DFT results

According to DFT-PBEsol, 3R-CuAlO<sub>2</sub> ((0001) in-plane biaxial strain of +1.6%) (remark: without LO-TO splitting) has a highest optical phonon frequency at Γ of 744 cm^-1. Experimentally, unstrained CuAlO2 (delafossite 3R, R-3m) has a highest zone-centre phonon of 773 cm⁻¹ (powder, 300 K, Raman spectroscopy).
At the revPBE level, GaBP<sub>2</sub> (P-4m2, no. 115) (fixed InBP<sub>2</sub> cell) (remark: without LO-TO splitting) shows a highest optical phonon frequency at Γ of 584 cm^-1.
At the DFT-PBE level, wurtzite GaN (remark: without LO-TO splitting) shows a highest optical phonon frequency at Γ of 659 cm^-1. In the lab, it shows a highest zone-centre phonon of 692 cm⁻¹ (300 K, inelastic x-ray scattering).
At the PET-MAD-S 1.6 (machine-learned potential) level, a 2D slab of ZrSSe (remark: without LO-TO splitting) shows a highest optical phonon frequency at Γ of 330 cm^-1.
At the DFT-PBE level, cubic BSb (remark: without LO-TO splitting) shows a highest optical phonon frequency at Γ of 582 cm^-1.
According to SevenNet-l3i5 (machine-learned potential), BaPbHf<sub>2</sub>O<sub>6</sub> (Pmm2, no. 25) (remark: without LO-TO splitting) has a highest optical phonon frequency at Γ of 751 cm^-1.
At the DFT-PBE level, ordered Sn<sub>0.5</sub>Si<sub>0.5</sub>O<sub>2</sub> (Cmmm, no. 65) ((001) in-plane biaxial strain of +0.8%) (remark: without LO-TO splitting) shows a highest optical phonon frequency at Γ of 792 cm^-1.
At the MACE-MPA-0 (machine-learned potential) level, In<sub>2</sub>NP (P-4m2, no. 115) (fixed In<sub>2</sub>NAs cell) (remark: without LO-TO splitting) shows a highest optical phonon frequency at Γ of 371 cm^-1.
According to PBE+D2, zincblende GaAs (remark: without LO-TO splitting) has a highest optical phonon frequency at Γ of 272 cm^-1. In experiments on it, the highest zone-centre phonon is 267.5 cm⁻¹ (zone-centre TO phonon).
According to SevenNet-0 (machine-learned potential), Sr<sub>2</sub>ZrMnO<sub>6</sub> (P4/mmm, no. 123) (remark: not the ground state; without LO-TO splitting) has a highest optical phonon frequency at Γ of 599 cm^-1.
At the GFN1-xTB (tight binding) level, B<sub>2</sub>Al<sub>5</sub>P<sub>2</sub>As<sub>5</sub> (R3m, no. 160) (remark: without LO-TO splitting) shows a highest optical phonon frequency at Γ of 601 cm^-1.
According to SevenNet-0 (machine-learned potential), InSc<sub>3</sub>O<sub>6</sub> (Cm, no. 8) (remark: without LO-TO splitting) has a highest optical phonon frequency at Γ of 635 cm^-1.
According to DFT-PBE, Ge<sub>2</sub>N<sub>2</sub>O (Cmc2<sub>1</sub>, no. 36) (remark: without LO-TO splitting) has a highest optical phonon frequency at Γ of 856 cm^-1.
According to SevenNet-0 (machine-learned potential), La<sub>6</sub>MgInC<sub>2</sub> (P4/mmm, no. 123) (remark: without LO-TO splitting) has a highest optical phonon frequency at Γ of 347 cm^-1.
At the DFT-PBE level, a 2D slab of NbS<sub>2</sub> (remark: without LO-TO splitting) shows a highest optical phonon frequency at Γ of 391 cm^-1.
According to SevenNet-l3i5 (machine-learned potential), K<sub>2</sub>TaNbSe<sub>6</sub> (P4/mmm, no. 123) (remark: without LO-TO splitting) has a highest optical phonon frequency at Γ of 213 cm^-1.
At the DFT-PBEsol level, SnPbS<sub>2</sub> (P4/mmm, no. 123) (+4.5% shear deformation between [110] and [001]) (remark: without LO-TO splitting) shows a highest optical phonon frequency at Γ of 148 cm^-1.
According to PET-OMat-S+D3(BJ) (machine-learned potential), Ga<sub>2</sub>SiTe (P3m1, no. 156) ((0001) plane strained biaxially by +2%, remaining dimensions unchanged) (remark: without LO-TO splitting) has a highest optical phonon frequency at Γ of 344 cm^-1.
At the MACE-MPA-0 (machine-learned potential) level, MgLa3 (Pm-3m) (remark: without LO-TO splitting) shows a highest optical phonon frequency at Γ of 144 cm^-1.
According to DFT-PBE, In<sub>2</sub>GaAsSb<sub>2</sub> (P3m1, no. 156) (pressurized to 3 GPa) (remark: without LO-TO splitting) has a highest optical phonon frequency at Γ of 216 cm^-1.
At the MACE-MPA-0 (machine-learned potential) level, Hf2NS (Pmm2) (remark: without LO-TO splitting) shows a highest optical phonon frequency at Γ of 353 cm^-1.
At the PET-MAD-S 1.6 (machine-learned potential) level, AlVGe<sub>2</sub> (R3m, no. 160) (remark: without LO-TO splitting) shows a highest optical phonon frequency at Γ of 323 cm^-1.
According to GFN1-xTB (tight binding), Pb<sub>4</sub>SnSeTe<sub>4</sub> (Imm2, no. 44) (remark: without LO-TO splitting) has a highest optical phonon frequency at Γ of 180 cm^-1.
According to DFT-PBEsol, cubic BaTiO<sub>3</sub> (Pm-3m, no. 221) (remark: without LO-TO splitting) has a highest optical phonon frequency at Γ of 467 cm^-1. In experiments on BaTiO3 (tetragonal perovskite, P4mm), the highest zone-centre phonon is 520 cm⁻¹ (powder, 300 K, Raman spectroscopy).